Simulation summary

Q: What does PET-MAD-S 1.6 (machine-learned potential) give for Ca<sub>2</sub>Ag<sub>2</sub>SeTeF<sub>2</sub> (P4mm, tetragonal)?
A: The wavenumber of the lowest-lying optical phonon at the Brillouin zone centre (negative if imaginary) is 49.77 cm-1.

Task: estimate the r2SCAN result for Mg<sub>4</sub>Te<sub>7</sub>O (R3, rhombohedral) (remark: doubtful: the cell and its end members may not have kept one structure).
Answer: MgO<sub>2</sub>–MgTe<sub>2</sub> mixing energy (Pa-3 endmembers as reference) 58.85 meV/atom

Q: What does M06-SX give for β-TeO<sub>3</sub> (+1% [0001] uniaxial strain)?
A: The computed E<sub>gap</sub> is 3.32 eV.
When unstrained TeO3 (VF3-type rhombohedral (phase I, beta-TeO3), R-3c) is measured, the band gap is 3.25 eV (powder).

Q: What does SCAN give for Ca2PdAgP2 (P-6m2)?
A: The ΔE<sub>f</sub> is -0.98 eV atom⁻¹.

Q: What does PBEsol give for BaHfAs<sub>2</sub> (R-3m, rhombohedral) (remark: without LO-TO splitting)?
A: The highest phonon wavenumber at q = 0 (without LO–TO splitting) is 195 cm-1.

Q: What does Stillinger-Weber (force field) give for Hg<sub>2</sub>Zn<sub>3</sub>Se<sub>4</sub>Te (R3m, rhombohedral) (at 6 gigapascals)?
A: The atomic volume is 24.0 Å^3/atom.

Task: estimate the PBEsol+D3(BJ) result for Ba<sub>2</sub>ZnSn (Fm-3m, cubic).
Answer: bulk elastic modulus 32 GPa

Q: What does BLYP give for TaIr<sub>2</sub>Cu (I4/mmm, tetragonal)?
A: The atomic volume is 15.5 Å^3/atom.

Task: estimate the PET-OMAD-S (machine-learned potential) result for Ba<sub>2</sub>Y<sub>2</sub>Ag<sub>2</sub>S<sub>2</sub>TeSe<sub>3</sub> (Cm, monoclinic).
Answer: ΔE<sub>f</sub> -1.57 eV atom⁻¹

Task: estimate the HSE06 result for Cd<sub>3</sub>HgTe<sub>4</sub> (R3m, rhombohedral) (at 2 gigapascals) (remark: without LO-TO splitting).
Answer: highest phonon wavenumber at q = 0 (without LO–TO splitting) 165 cm-1

Task: estimate the LMBJ result for Al<sub>2</sub>STe<sub>2</sub> (Imm2, orthorhombic).
Answer: effective mass of electrons 0.39 m_0

Q: What does vdW-DF3-opt2 give for Hf<sub>2</sub>VMo<sub>2</sub> (R-3m, rhombohedral) (+2.4% [11-20] uniaxial strain)?
A: The computed E<sub>gap</sub> is 0.00 eV.